* orthorhombic intermetallic SrIrNi in Imma, No. 74, +0.8% uniaxial strain along [100]: DFT (PBEsol) V/N 17.4 Å3/atom
* cubic WSi (tungsten silicide) in P2_13, No. 198, +4.5% uniaxial strain along [111], other dimensions held: DFT (r2SCAN) mean nearest-neighbor separation 2.461 Å, minimum first-shell coordination distance d_min of Si 2.445 Å, largest Si–ligand distance in the first coordination shell 3.130 Å
* trigonal Li14Mn2O9 (lithium manganese oxide) in P-3, No. 147, +3% biaxial strain in the (0001) plane: r²SCAN+rVV10 V/N 9.6 Å3/atom
* ZnO2 in Pa-3: DFT (PBEsol) V/N 9.7 Å3/atom
* tetragonal intermetallic V3Co2Pt in P4/mmm, No. 123, on the lattice of V3Rh2Pt: AM05 DOS near EF (about ±0.2 eV) 1.222 states/eV per atom
* Cr4NiGaS8 in F-43m: DFT (PBEsol) a 9.722 Å, density 4.286 g/cm3, mean nearest-neighbor separation 2.261 Å
* orthorhombic V3CAs in Cmcm, No. 63: DFT (r2SCAN) a 3.134 Å, unit-cell edge length b 10.02 Å, length of lattice vector c 7.631 Å, density 6.645 g/cm3, mean nearest-neighbor separation 2.110 Å; vs lab value: a = 3.128, b = 10.14, c = 7.699 Å (diffraction, on the paper's own axes)
* AlB2-type MnB2, +2.25% shear strain between [1-100] and [0001]: PBEsol+DMFT largest long-lived d-shell local moment in the paramagnetic state 1.820 Bohr magnetons, maximum instantaneous local moment of a d shell 2.499 Bohr magnetons